First-principles data

| Compound | Symmetry | Case | Theory | Remark | Result | expt. |
|---|---|---|---|---|---|---|
| Pt₂B | #194 | point defect Ta(Pt), 1-in-16 replacement | HSE | - | substitution energy E_sub -0.5 eV | - |
| SrNiCu₂(101̄0) | #166 | 4.7 Å thick film | GGA-PBEsol | - | calculated energy band gap 0.0 eV | - |
| Ga₂Al₅N₇ | #12 | point defect C(N) (next to 4 Al and 2 Ga), 1-in-21 replacement | r²SCAN | - | M_tot per cell 1 μ_B; maximum spin magnetic moment on a single atom 0.348 μ_B | - |
| Ba₂AgIn₇ | #115 | point defect V(In)⁰ (site 3 of 5), 30-atom cell, chemical potentials of the pure elements | r²SCAN+SOC | doubtful: it includes the strain energy of another functional's geometry | E_f 0.8 eV | - |
| CaSnGe3O9 | C2 | - | MACE-MPA-0 (machine-learned potential) | - | E_f -2.1 eV per atom | - |
| Ti₃TaIn₂C₂(112̄0) | #156 | 6.2 Å thick film | MACE-MPA-0 (machine-learned potential) | - | E_surf 2.0 J/m2 | - |
| HfRhPtIn | - | (100) thin film, ca. 8 Å thick, outermost indium exchanged for thallium | HSE | - | calculated energy band gap 0.0 eV | - |
| Ta₃VW₄(110) | #123 | 6.7 Å thick film | PBEsol+DMFT | - | largest long-lived d-shell local moment in the paramagnetic state 0.327 μ_B; largest instantaneous d-electron local moment 1.879 μ_B; m*/m_band 1.060 | - |
| TiSn2PtSe8 | P3m1 | In substituting for Sn (site 1 of 2), 1 in 6 | HSE | doubtful | M_tot per cell 0.500 μ_B; maximum spin magnetic moment on a single atom 0.070 μ_B | - |
| Hg2SiTe4 | I-42m | (101) surface, 16.7 Å film | HSE | - | valence band maximum below the vacuum level 5.7 eV | - |
| Ga₂AlNP₂(100) | #119 | 3.6 Å thick film | HSE | - | E_surf 0.6 J/m2 | - |
| scheelite-type europium(II) molybdate(001) | - | 8.6 Å thick film | GGA-PBEsol | - | maximum spin magnetic moment on a single atom 6.587 μ_B | - |
| LaRhPdP₂(100) | #129 | 8.4 Å thick film | TM | - | calculated energy band gap 0.0 eV | - |
| CsNaMg2Sb2 | P4mm | Bi substituting for Sb (site 2 of 2), 1 in 8 | GGA-PBEsol | - | calculated maximum bandgap in the neighbourhood of the Fermi energy 0.764 eV; calculated gap between the highest occupied and lowest unoccupied levels 0.764 eV | - |
| cinnabar-type mercury monoxide | - | point defect Ir(Hg), with 8.33% iridium | HSE | - | calculated maximum bandgap in the neighbourhood of the Fermi energy 0.548 eV; calculated gap between the highest occupied and lowest unoccupied levels 0.440 eV; M_tot per cell 1 μ_B; maximum spin magnetic moment on a single atom 0.595 μ_B | undoped HgO (Pnma): band gap = 1.9 eV (powder) |
| titanium trisulphide (TiS₃) | #63 | 2D form, 3-layer slab | vdW-DF-cx | - | valence band maximum below the vacuum level 5.4 eV | - |
| TlMnAlF₆ | #149 | point defect O(F), 1-in-18 replacement | GGA-PBEsol | - | M_tot per cell 14 μ_B; maximum spin magnetic moment on a single atom 4.342 μ_B | - |
| AcHO₂(100) | #4 | 8.5 Å thick film | HISS | - | valence band maximum below the vacuum level 5.8 eV | - |
| CaIr4Si2 | P42/mnm | neutral Ir-on-Ca antisite, 28-atom cell | GGA-PBEsol | - | DOS within ~0.4 eV of EF 0.714 states/eV per atom | - |
| MoTlOCl₄ | - | 2D form | DFT-LDA | - | valence band maximum below the vacuum level 6.1 eV | - |
| InGa₂AlO₆(112̄0) | #148 | 7.8 Å thick film | r²SCAN+D4 | - | electron affinity χ 4.8 eV | - |
| Pb₈SSe₆Te | #65 | - | TPSS | - | calculated maximum bandgap in the neighbourhood of the Fermi energy 0.384 eV; calculated gap between the highest occupied and lowest unoccupied levels 0.384 eV | - |
| Mo₁₅Co | #221 | point defect V(Mo)⁰ (site 1 of 4), 32-atom cell, Mo-rich growth conditions | PET-OMat-S (machine-learned potential) | - | E_f 2.6 eV | - |
| Ba₂ZnO₃ | #15 | point defect Sc(Ba) (site 2 of 2), 1-in-8 replacement | MACE-MPA-0+D3(BJ) (machine-learned potential) | - | substitution energy E_sub -1.0 eV | - |
| Cr₂SbTe₆(112̄0) | #162 | 10.5 Å thick film | r²SCAN | not the ground state | E_surf 0.5 J/m2 | - |
| Ga6P5As | P31m | N substituting for P (site 1 of 2), 1 in 15 | mBEEF | doubtful: it includes the strain energy of another functional's geometry | substitution energy E_sub 1.2 eV | - |
| Ta₃Mo₂(110) | #139 | 9.1 Å thick film | r²SCAN | - | DOS within ~0.2 eV of EF 0.796 states/eV per atom | - |
| GeSiN₂O | #9 | - | r²SCAN | - | E_f -1.3 eV per atom | - |
| chalcopyrite copper thiogallate | - | - | ωB97X | - | calculated maximum bandgap in the neighbourhood of the Fermi energy 6.848 eV; calculated gap between the highest occupied and lowest unoccupied levels 6.848 eV | band gap = 2.43 eV |
| PdNiGe | #129 | point defect Heᵢ⁰, simulation box of 24 atoms | HSE03 | - | DOS within ~0.4 eV of EF 0.173 states/eV per atom | - |
| V3W5 | Im-3m | Nb substituting for W (next to 6 V and 2 W), 1 in 20 | GGA-PBEsol | - | DOS within ~0.4 eV of EF 0.688 states/eV per atom | - |
| Zr₂VTe₆ | - | 2D form | GGA-PBEsol | - | a-axis lattice constant 3.743 Å; b lattice parameter 19.52 Å; z_max − z_min of the atomic positions 3.699 Å | - |